When C5 Ge3 Si4 Sn4 (#156) is calculated with rev-vdW-DF2, the lattice constant a is 3.447 Å, the lattice constant c is 26.91 Å, the density is 5.189 g/cm³, the mean distance to the nearest neighbour is 2.104 Å, the shortest distance from Sn to its first shell of neighbours is 2.143 Å and the longest distance from Sn to its first shell of neighbours is 2.426 Å.

We ran DFT-PBE on Li2 Nb1 O6 Ta1 (#146) (+4.5% biaxial strain in the (0001) plane) and found that its lattice constant a is 5.486 Å, its lattice constant c is 14.38 Å, its density is 5.100 g/cm³, its mean distance to the nearest neighbour is 1.997 Å, its shortest distance from Ta to its first shell of neighbours is 1.931 Å and its longest distance from Ta to its first shell of neighbours is 2.153 Å.

In experiments on Cu3 Sn1 (Pmmn), a = 4.32, b = 5.49, c = 4.74 Å (diffraction, on the paper's own axes) and the density is 8.9 g/cm³ (orthorhombic Cu3Ti type). When Cu3 Sn1 (#59) is calculated with DFT-PBE, the lattice constant a is 4.346 Å, the lattice constant b is 5.499 Å, the lattice constant c is 4.905 Å, the density is 8.766 g/cm³, the mean distance to the nearest neighbour is 2.650 Å and the shortest distance from Cu to its first shell of neighbours is 2.619 Å.

Experimentally, unstrained Co (P63/mmc) has a = 2.507, c = 4.069 Å (293 K). Experimentally, unstrained Co (hexagonal, P63/mmc) has a density of 8.9 g/cm³ (298 K). We ran DFT-PBEsol on hcp Co (P63/mmc) (+2% biaxial strain in the (0001) plane) and found that its lattice constant a is 2.504 Å, its lattice constant c is 3.918 Å, its density is 9.204 g/cm³, its mean distance to the nearest neighbour is 2.434 Å, its shortest distance from Co to its first shell of neighbours is 2.434 Å and its longest distance from Co to its first shell of neighbours is 2.504 Å.

We ran DFT-PBEsol on C3 Ge2 Si5 (#119) (+2.4% uniaxial strain along [001]) and found that its lattice constant a is 3.279 Å, its lattice constant c is 25.76 Å, its density is 3.857 g/cm³, its mean distance to the nearest neighbour is 2.015 Å, its shortest distance from C to its first shell of neighbours is 1.925 Å and its longest distance from C to its first shell of neighbours is 1.949 Å.

When Ge4 S2 Se1 Te1 (#6) (+1% biaxial strain in the (001) plane) is calculated with rev-vdW-DF2, the lattice constant a is 4.505 Å, the lattice constant b is 3.913 Å, the lattice constant c is 10.88 Å, the density is 4.860 g/cm³, the mean distance to the nearest neighbour is 2.512 Å and the shortest distance from S to its first shell of neighbours is 2.419 Å.

We ran PBE+U on Mn2 Nb2 Ni2 O9 (#165) and found that its lattice constant a is 5.298 Å and its lattice constant c is 14.19 Å.

When Hf2NbVO8 (Cmm2) (-1% uniaxial strain along [100]) is calculated with DFT-PBEsol, the lattice constant a is 6.610 Å, the lattice constant b is 6.713 Å, the lattice constant c is 6.233 Å, the density is 7.551 g/cm³, the mean distance to the nearest neighbour is 1.992 Å and the shortest distance from O to its first shell of neighbours is 1.939 Å.

When Er2 Mn1 S4 (#4) is calculated with DFT-PBE, the lattice constant a is 3.759 Å, the lattice constant b is 12.76 Å, the lattice constant c is 6.427 Å and the β of the conventional cell is 106.9 °.

When Al4 Ga4 N1 P7 (#8) is calculated with DFT-PBE, the lattice constant a is 24.95 Å, the lattice constant b is 3.823 Å, the lattice constant c is 6.583 Å, the density is 3.279 g/cm³, the mean distance to the nearest neighbour is 2.271 Å and the β of the conventional cell is 94.91 °.

In experiments on LiF (rock-salt, Fm-3m), the density is 2.6 g/cm³. When wurtzite LiF is calculated with DFT-PBEsol, the lattice constant a is 3.098 Å, the lattice constant c is 4.801 Å, the density is 2.159 g/cm³, the mean distance to the nearest neighbour is 1.864 Å, the shortest distance from Li to its first shell of neighbours is 1.864 Å and the longest distance from Li to its first shell of neighbours is 1.875 Å.

When Gd1 Ge2 Mn1 O7 (#67) is calculated with PBE+U, the lattice constant a is 7.982 Å, the lattice constant b is 13.66 Å and the lattice constant c is 4.810 Å.

We ran DFT-PBE on Hf1 O6 Ru1 Sr2 (#123) (+1.5% biaxial strain in the (110) plane) and found that its lattice constant a is 5.746 Å, its lattice constant c is 4.118 Å, its density is 6.728 g/cm³, its mean distance to the nearest neighbour is 2.188 Å, its shortest distance from Ru to its first shell of neighbours is 1.978 Å and its longest distance from Ru to its first shell of neighbours is 2.059 Å.

We ran DFT-PBEsol on As1 In6 P4 Sb1 (#8) and found that its lattice constant a is 7.368 Å, its lattice constant b is 12.77 Å, its lattice constant c is 7.365 Å, its density is 5.134 g/cm³, its mean distance to the nearest neighbour is 2.572 Å and its β of the conventional cell is 109.5 °.

When TiO2 (akaogiite, P21/c) at ambient pressure is measured, the density is 4.72 g/cm³. When baddeleyite-type TiO2 (P21/c) (at 10 GPa) is calculated with DFT-PBE, the lattice constant a is 4.751 Å, the lattice constant b is 4.869 Å, the lattice constant c is 4.965 Å, the density is 4.684 g/cm³, the mean distance to the nearest neighbour is 1.915 Å and the shortest distance from Ti to another atom is 1.874 Å.

When Ba1 O2 Zr1 (#160) (-1% uniaxial strain along [0001]) is calculated with DFT-PBE, the lattice constant a is 3.750 Å, the lattice constant c is 20.54 Å, the density is 5.189 g/cm³, the mean distance to the nearest neighbour is 2.181 Å, the shortest distance from Ba to its first shell of neighbours is 2.627 Å and the longest distance from Ba to its first shell of neighbours is 2.627 Å.